First-principles data

compound & symmetry & case & functional & cell volume per atom [Å³ per atom] & measured \\
\hline
ZnS & P3m1 & - & Stillinger-Weber (force field) & 19.7 & ZnS (8-layer polytype, P63mc): volume = 19.71 Å³/atom (diffraction) \\
MgZnSi$_2$O$_6$ & Cm, monoclinic & +1% uniaxial strain along [010] & PET-OMat-S (machine-learned potential) & 10.7 & - \\
PbCd3S4 & R3m & - & PET-OMAD-S (machine-learned potential) & 26.9 & - \\
ScTiCu$_2$ & P4/mmm, tetragonal & -3.6% biaxial strain in the (001) plane & DFT (PBEsol) & 14.9 & - \\
WMoSTe$_3$ & Imm2, orthorhombic & -3% biaxial strain in the (010) plane & DFT-LDA & 21.8 & - \\
MgZn$_2$O$_3$ & Cm, monoclinic & -1.6% biaxial strain in the (001) plane & PET-OMat-S (machine-learned potential) & 12.1 & - \\
HfTi$_3$Si$_2$Ge$_2$ & Pm, monoclinic & at 3 GPa & DFT-LDA & 15.1 & - \\
Mg$_2$CdZnO$_4$ & Pm, monoclinic & - & DFT (PBEsol) & 12.9 & - \\
Mg$_3$SSe$_2$ & P3m1, trigonal & -0.5% uniaxial strain along [11-20] & SevenNet-l3i5 (machine-learned potential) & 25.6 & - \\
Mn$_4$CoGe$_3$ & P$\bar{3}$1m, trigonal & - & DFT (PBE) & 13.5 & - \\
Ho$_9$Co$_2$P$_4$ & P4/mbm, tetragonal & - & DFT (PBE) & 21.6 & - \\
TaNbTi$_2$Si$_4$ & Pmmm, orthorhombic & at 2.5 GPa & PET-OMat-S (machine-learned potential) & 15.2 & - \\